Simulation summary

Cd2MgZn3S2Se4 (No. 1)
functional: PBEsol
orientationally averaged effective hole mass (harmonic average): 0.300 m_0
G_Hill: 21.85 GPa
Young's modulus E in the Hill approximation: 58.50 GPa
maximum zone-centre phonon frequency ω_max of the modelled cell: 346.8 1/cm
energy of mixing ΔE_mix (reference states: CdZn2SSe2 and CdMg2SSe2, both in space group Imm2): 4.798 meV/atom
VRH Poisson's ratio: 0.339

Fe5Rh (No. 12)
functional: MACE-MPA-0 (machine-learned potential)
cell volume per atom: 12.5 A^3/atom

alpha-Ti, +2.4% biaxial strain parallel to (10-10), zero out-of-plane strain
functional: PBEsol
lowest zone-center optical phonon frequency (negative if imaginary): 126.0 1/cm

WPt2Cu (P4/mmm), -0.75% biaxial strain in the (100) plane
functional: rev-vdW-DF2
cell volume per atom: 14.3 A^3/atom

Zr4C3N (No. 221), lattice fixed to that of Ti4C3N
functional: r2SCAN
density of electronic states g(E) within roughly 0.2 eV on either side of the Fermi level: 0.172 states/eV per atom

Be2Zn2TeS3 (No. 6)
functional: PBEsol
cell volume per atom: 18.5 A^3/atom

VRuPtAu (No. 47)
functional: SOGGA
density of electronic states g(E) within roughly 0.2 eV on either side of the Fermi level: 0.984 states/eV per atom
⟨v_F⟩: 2.741 10⁵ m/s
spin polarization near E_F: 47.79 %
largest atomic spin magnetic moment: 0.815 Bohr magnetons

CuPt-ordered In2AsSb (R3m)
functional: PBEsol
G_Hill: 22.40 GPa
Young's modulus E in the Hill approximation: 58.15 GPa
c11: 81.71 GPa
c12: 33.17 GPa
c13: 28.25 GPa
c33: 89.32 GPa

ceria (CeO2), (110) in-plane biaxial strain of -1.5%
functional: PBEsol
cell volume per atom: 12.9 A^3/atom
lab value: unstrained CeO2 (Fm-3m): volume = 13.18 Å³/atom (298 K, diffraction)

VReP2 (No. 164)
functional: PET-OMat-S (machine-learned potential)
lowest zone-center optical phonon frequency (negative if imaginary): 164.5 1/cm

AlNi2In (P63/mmc)
functional: HSE06
density of electronic states g(E) within roughly 0.2 eV on either side of the Fermi level: 0.309 states/eV per atom

MgCu4In (F-43m), on the lattice of YCu4In
functional: r2SCAN
average distance from each atom to its closest neighbor: 2.682 angstrom
mean Mg-site bond distance (CN = 16): 3.012 angstrom

ZrTiV2Si2 (P4mm)
functional: WC
remark: doubtful: it includes the strain energy of another functional's geometry
ΔE_f: -0.73 eV/atom

GaAl2N3 (P-3m1)
functional: r2SCAN
a: 2.898 angstrom
c-axis length: 7.107 angstrom
density ρ: 5.322 g/cm^3
average distance from each atom to its closest neighbor: 2.039 angstrom
minimum first-shell coordination distance d_min of N: 2.027 angstrom
longest N bond length in the first coordination shell: 2.088 angstrom

Cu2TeBr6 (R-3), -1.2% uniaxial strain along [1-100]
functional: M05
computed band-gap energy: 3.54 eV

Th2N2Se (No. 164), uniaxial strain ε = +2% along [1-100]
functional: PET-OMat-S (machine-learned potential)
cell volume per atom: 20.5 A^3/atom

MgCd5Ir4Ag2 (No. 139)
functional: HSE06
computed band-gap energy: 0.00 eV

Cs2Cd2OSe2 (No. 12)
functional: HSE06
computed band-gap energy: 2.51 eV

AuAg2Sn (P4/mmm)
functional: PBEsol
directionally averaged resistivity–mean free path product: 9.526 10⁻¹⁶ Ω m²
(ρλ)_ab: 9.378 10⁻¹⁶ Ω m²
ρλ product along [001]: 9.836 10⁻¹⁶ Ω m²
VRH Poisson's ratio: 0.402
longitudinal wave speed c_L in a polycrystal: 3.424 km/s
transverse acoustic velocity v_T in polycrystalline form: 1.385 km/s

purple plague (AuAl2) (Fm-3m)
functional: SOGGA
lowest zone-center optical phonon frequency (negative if imaginary): 233.5 1/cm

CdSiP2 (I-42d), at 0.5 GPa
functional: WC
computed band-gap energy: 1.27 eV
lab value: CdSiP2 (I-42d) at ambient pressure: band gap = 2.2 eV

Mn2FeIn (No. 216)
functional: MACE-MPA-0 (machine-learned potential)
remark: not the ground state
compression modulus: 101 GPa

PbZn3S3Te (No. 156)
functional: BEEF-vdW
orientationally averaged effective hole mass (harmonic average): 0.362 m_0

SrLi2SiTe4 (No. 121), (001) in-plane biaxial strain of +2.4%
functional: PBEsol
computed band-gap energy: 0.51 eV